r2SCAN meta-GGA gives La3Y3Bi3Te2Se (Cm) (at 2 GPa) a cell length a of 7.724 Å, a unit cell dimension b of 13.33 Å, a c lattice constant of 7.670 Å, a crystallographic density D$_x$ of 7.341 g/cc, an average nearest-neighbor distance of 3.055 Å and a shortest Te nearest-neighbour distance of 3.099 Å. DFT (PBEsol) predicts that MnP-type PtSi has a cell length a of 5.585 Å, a unit cell dimension b of 3.607 Å, a c lattice constant of 5.913 Å, a crystallographic density D$_x$ of 12.44 g/cc, an average nearest-neighbor distance of 2.421 Å and a shortest Pt nearest-neighbour distance of 2.421 Å. When it is measured, a = 5.595, b = 3.603, c = 5.932 Å (diffraction, on the paper's own axes) and the density is 12.4 g/cm³ (orthorhombic, 298 K). r2SCAN meta-GGA gives tetragonal Ge$_2$TaV$_2$W (P4mm) a cell length a of 3.571 Å, a c lattice constant of 6.965 Å, a crystallographic density D$_x$ of 11.44 g/cc and an average nearest-neighbor distance of 2.564 Å. HSE06 hybrid DFT predicts that tetragonal AgCd$_2$GaTe$_4$ (I$\bar{4}$2m) (-0.5% biaxial strain in the (001) plane) has a cell length a of 6.444 Å, a c lattice constant of 12.71 Å, a crystallographic density D$_x$ of 5.745 g/cc, an average nearest-neighbor distance of 2.710 Å, a shortest Ag nearest-neighbour distance of 2.816 Å and a maximum first-shell bond length around silver of 2.816 Å. r2SCAN meta-GGA predicts that NbPd2Al (P4/mmm) (at 4 GPa) has a cell length a of 2.844 Å, a c lattice constant of 7.312 Å, a crystallographic density D$_x$ of 9.346 g/cc, an average nearest-neighbor distance of 2.637 Å, a shortest Al nearest-neighbour distance of 2.568 Å and a maximum first-shell bond length around aluminum of 2.844 Å. r2SCAN meta-GGA predicts that rhombohedral AlHKSb (R3m) (-2% biaxial strain in the (0001) plane) has a cell length a of 4.272 Å, a c lattice constant of 19.22 Å, a crystallographic density D$_x$ of 3.096 g/cc, an average nearest-neighbor distance of 2.172 Å, a shortest K nearest-neighbour distance of 2.727 Å and a maximum first-shell bond length around potassium of 2.727 Å. r2SCAN+D3(BJ) predicts that monoclinic IrSe$_4$Sn (C2/m) (-0.8% biaxial strain in the (100) plane) has a cell length a of 11.57 Å, a unit cell dimension b of 3.684 Å, a c lattice constant of 6.593 Å, a crystallographic density D$_x$ of 7.579 g/cc, an average nearest-neighbor distance of 2.514 Å and a shortest Sn nearest-neighbour distance of 2.683 Å. r2SCAN meta-GGA gives orthorhombic Ni$_3$Ta (Fmmm) a cell length a of 5.091 Å, a unit cell dimension b of 5.095 Å, a c lattice constant of 7.421 Å, a crystallographic density D$_x$ of 12.32 g/cc, an average nearest-neighbor distance of 2.546 Å and a mean bond length at the Ta site for 12-fold coordination of 2.573 Å. r2SCAN meta-GGA gives monoclinic As$_4$Ba$_2$Mg$_2$Sr (C2/m) a cell length a of 16.83 Å, a unit cell dimension b of 4.608 Å, a c lattice constant of 7.116 Å, a crystallographic density D$_x$ of 4.585 g/cc, an average nearest-neighbor distance of 2.830 Å and a β (conventional cell) of 111.1 °. DFT (PBEsol) gives InAl2P2Sb (I-4m2) a cell length a of 4.122 Å, a c lattice constant of 17.52 Å, a crystallographic density D$_x$ of 3.934 g/cc and an average nearest-neighbor distance of 2.472 Å. DFT (PBEsol) predicts that monoclinic LuO$_4$Sr (Cm) (remark: doubtful) has a cell length a of 6.744 Å. HSE06 hybrid DFT gives rhombohedral Ge$_2$Ni$_2$TiZr (R3m) a cell length a of 4.045 Å, a crystallographic density D$_x$ of 7.098 g/cc, an average nearest-neighbor distance of 2.425 Å and a mean bond length at the Zr site for 4-fold coordination of 2.511 Å. r2SCAN meta-GGA predicts that AlB2-type B$_2$Y (P6/mmm) has a cell length a of 3.299 Å, a c lattice constant of 3.865 Å, a crystallographic density D$_x$ of 5.037 g/cc, an average nearest-neighbor distance of 2.174 Å and a mean bond length at the B site for 3-fold coordination of 1.905 Å. In experiments on it, a = 3.304, c = 3.846 Å (diffraction) and the density is 5.07 g/cm³ (AlB2 type, X-ray density). DFT (PBEsol) predicts that tetragonal AuK$_5$O$_2$S (P4/mmm) has a cell length a of 5.200 Å, a c lattice constant of 8.989 Å, a crystallographic density D$_x$ of 3.119 g/cc and an average nearest-neighbor distance of 2.483 Å. r2SCAN+rVV10 gives triclinic Br$_3$INb$_2$O$_2$ (P1) a cell length a of 3.878 Å, a unit cell dimension b of 7.171 Å, a c lattice constant of 7.352 Å, a crystallographic density D$_x$ of 5.077 g/cc and an average nearest-neighbor distance of 2.254 Å. r2SCAN meta-GGA predicts that orthorhombic CdS$_4$Zn$_3$ (Amm2) (+0.8% biaxial strain in the (001) plane) has a cell length a of 3.915 Å, a unit cell dimension b of 7.865 Å, a c lattice constant of 10.95 Å, a crystallographic density D$_x$ of 4.303 g/cc, an average nearest-neighbor distance of 2.363 Å and a shortest Cd nearest-neighbour distance of 2.489 Å. r2SCAN+D3(BJ) predicts that 1T-Se$_2$V (+0.8% biaxial strain in the (0001) plane) has a cell length a of 3.428 Å, a c lattice constant of 6.024 Å, a crystallographic density D$_x$ of 5.656 g/cc, an average nearest-neighbor distance of 2.495 Å, a shortest Se nearest-neighbour distance of 2.495 Å and a maximum first-shell bond length around selenium of 2.495 Å. Measurements on unstrained Se2V (1T, P-3m1) find a = 3.36, c = 6.09 Å. r2SCAN meta-GGA gives trigonal Al$_2$GaN$_3$ (P3m1) (at 3 GPa) a cell length a of 3.106 Å, a c lattice constant of 7.611 Å, a crystallographic density D$_x$ of 4.327 g/cc, an average nearest-neighbor distance of 1.888 Å, a shortest Ga nearest-neighbour distance of 1.921 Å and a maximum first-shell bond length around gallium of 1.951 Å. r2SCAN meta-GGA gives Sn3Si2Ge (Cm) a cell length a of 7.420 Å, a unit cell dimension b of 12.74 Å, a c lattice constant of 4.276 Å, a crystallographic density D$_x$ of 4.873 g/cc, an average nearest-neighbor distance of 2.513 Å and a mean bond length at the Sn site for 4-fold coordination of 2.689 Å. r2SCAN meta-GGA gives YAuS2 (R-3m) a cell length a of 4.097 Å, a c lattice constant of 22.03 Å, a crystallographic density D$_x$ of 5.445 g/cc and an average nearest-neighbor distance of 2.398 Å. r2SCAN meta-GGA predicts that orthorhombic RuSi$_2$Ti$_2$ (Immm) has a cell length a of 3.774 Å, a unit cell dimension b of 5.090 Å, a c lattice constant of 7.633 Å, a crystallographic density D$_x$ of 5.730 g/cc, an average nearest-neighbor distance of 2.454 Å and a shortest Ru nearest-neighbour distance of 2.343 Å. r2SCAN meta-GGA predicts that tetragonal Ni$_2$Si$_3$V (P$\bar{4}$m2) has a cell length a of 3.785 Å, a c lattice constant of 5.533 Å, a crystallographic density D$_x$ of 5.292 g/cc, an average nearest-neighbor distance of 2.337 Å and a mean bond length at the Ni site for 8-fold coordination of 2.344 Å. r2SCAN meta-GGA predicts that trigonal Na$_2$P$_2$Th (P$\bar{3}$m1) (+1.5% uniaxial strain along [0001]) has a cell length a of 4.373 Å, a c lattice constant of 7.488 Å, a crystallographic density D$_x$ of 4.551 g/cc, an average nearest-neighbor distance of 2.860 Å, a shortest P nearest-neighbour distance of 2.837 Å and a maximum first-shell bond length around phosphorus of 3.130 Å. r2SCAN meta-GGA predicts that cubic CNi$_6$Zn$_2$ (Fm$\bar{3}$m) has a cell length a of 7.226 Å, a crystallographic density D$_x$ of 8.714 g/cc and an average nearest-neighbor distance of 2.010 Å.